{"formula": "In3Al2GaSe4Te2", "case": "isolated sheet, +3% uniaxial strain along a shortest lattice vector", "xc": "DFT (PBEsol)", "remark": "doubtful", "hole effective mass (harmonic mean over directions) [mₑ]": 3.598}
{"formula": "orthorhombic CdMgSSe", "sg": "Pmm2", "xc": "DFT (PBE)", "calculated minimum direct energy gap [eV]": 1.566}
{"formula": "trigonal C3Si5", "sg": "P3m1", "xc": "PET-OMAD-S (machine-learned potential)", "formation energy from the elements [eV/atom]": 0.07}
{"formula": "rutile-type ZrO2", "xc": "DFT-LDA", "calculated band-gap energy [eV]": 3.47, "experiment": "ZrO2 (phase not stated): band gap 5.8 eV (indirect)"}
{"formula": "hexagonal InTe", "sg": "P6_3/mmc", "case": "on the lattice of InSe", "xc": "DFT-LDA", "remark": "doubtful", "C44 [GPa]": 16.82, "Poisson's ratio from the Hill-averaged bulk and shear moduli": 0.357}
{"formula": "trigonal Al6P5N", "sg": "P31m", "case": "+2.4% biaxial strain in the (0001) plane, other dimensions held", "xc": "DFT (PBEsol)", "calculated minimum direct energy gap [eV]": 1.382}
{"formula": "monoclinic CoNi2B3", "sg": "C2/m", "xc": "r2SCAN meta-GGA", "volume [Å^3/atom]": 7.8}
{"formula": "cubic ordered Ti0.5Hf0.5O2", "sg": "F-43m", "xc": "DFT (PBE)", "volume [Å^3/atom]": 27.8}
{"formula": "MgSnZn2O4", "sg": "P-42m", "case": "+1.6% uniaxial strain along [001]", "xc": "DFT (PBE)", "average Poisson strain [%]": -0.621}
{"formula": "Ti2TaRu3", "sg": "Cmmm", "xc": "DFT (PBEsol)", "formation energy from the elements [eV/atom]": -0.61}
{"formula": "rhombohedral CdSnS3", "sg": "R-3", "xc": "PBE+D3(BJ)", "formation energy from the elements [eV/atom]": -0.57}
{"formula": "AlInGa2O6", "sg": "R3", "xc": "DFT (PBEsol)", "volume [Å^3/atom]": 10.2}
{"formula": "hexagonal Bi2InGaO6", "sg": "P-6m2", "xc": "r2SCAN meta-GGA", "m_e* [mₑ]": 0.40}
{"formula": "tetragonal ordered Cs0.5Rb0.5Au", "sg": "P4/mmm", "xc": "r2SCAN meta-GGA", "hole effective mass (harmonic mean over directions) [mₑ]": 0.230}
{"formula": "4H-SiC", "sg": "P63mc", "case": "started as P63mc (form 1)", "xc": "PBE+D3(BJ)", "remark": "doubtful: it includes the strain energy of another functional's geometry", "energy relative to the R3m phase [meV atom⁻¹]": 0.28}
{"formula": "hieratite (K2SiF6)", "case": "+1.6% uniaxial strain along [001]", "xc": "DFT (PBE)", "ε_∞ (isotropic average)": 1.851, "orientationally averaged refractive index in the long-wavelength limit": 1.360, "Δn (n_e − n_o)": 0.001, "experiment": "unstrained K2SiF6 (I1_1 type, Fm-3m): refractive index 1.3391 (at 589 nm)"}
{"formula": "tetragonal K3Ta2NbS9", "sg": "P4/mmm", "xc": "r²SCAN+D3(BJ)-ATM", "DOS near E_F (about ±0.4 eV) [states/eV per atom]": 0.276}
{"formula": "parascandolaite (KMgF3)", "xc": "r2SCAN meta-GGA", "Voigt–Reuss–Hill shear modulus [GPa]": 53.12, "aggregate Young's modulus Y (VRH) [GPa]": 130.7, "C11 [GPa]": 154.4, "C12 [GPa]": 44.16, "C44 [GPa]": 51.81, "experiment": "shear modulus 47 GPa (cubic perovskite), C11 138.5 GPa (298 K, ultrasonic pulse superposition), C12 44.1 GPa (298 K, ultrasonic pulse superposition), C44 50 GPa (298 K, ultrasonic pulse superposition)"}
{"formula": "InAlP2", "sg": "P-4m2", "xc": "DFT (PBEsol)", "volume [Å^3/atom]": 22.8}
{"formula": "AlB2-type VB2", "case": "-1.6% uniaxial strain along [1-100]", "xc": "DFT (PBE)", "unit-cell parameter a [Å]": 2.962, "c-axis lattice parameter [Å]": 3.040, "theoretical density [g cm⁻³]": 5.169, "avg. NN distance r_NN [Å]": 1.899, "shortest center-to-vertex distance in the B coordination polyhedron [Å]": 1.709, "longest center-to-vertex distance in the B coordination polyhedron [Å]": 1.723, "experiment": "unstrained VB2 (AlB2 type, P6/mmm): density 5.1 g/cm³ (X-ray density); unstrained VB2 (P6/mmm): a = 3.006, c = 3.056 Å"}
{"formula": "monoclinic ordered LiCl0.75Br0.25", "sg": "C2/m", "xc": "MACE-MPA-0 (machine-learned potential)", "lowest q = 0 optical phonon frequency ν_opt (minus sign if imaginary) [1/cm]": 83.34}
{"formula": "monoclinic ordered CoGe0.5Si0.5", "sg": "P2_1", "case": "+4.5% shear strain between [001] and [010]", "xc": "DFT-LDA", "energy difference ΔE with respect to the unstrained lattice [meV atom⁻¹]": 8.014, "shearing stress (τ) [GPa]": 5.147}
{"formula": "SnSiO4", "sg": "Cmmm", "case": "on the lattice of TiSiO4", "xc": "PET-OMat-S (machine-learned potential)", "lowest q = 0 optical phonon frequency ν_opt (minus sign if imaginary) [1/cm]": 69.61}
{"formula": "orthorhombic NaFeSe2", "sg": "C222_1", "xc": "DFT (PBEsol)", "formation energy from the elements [eV/atom]": -0.49}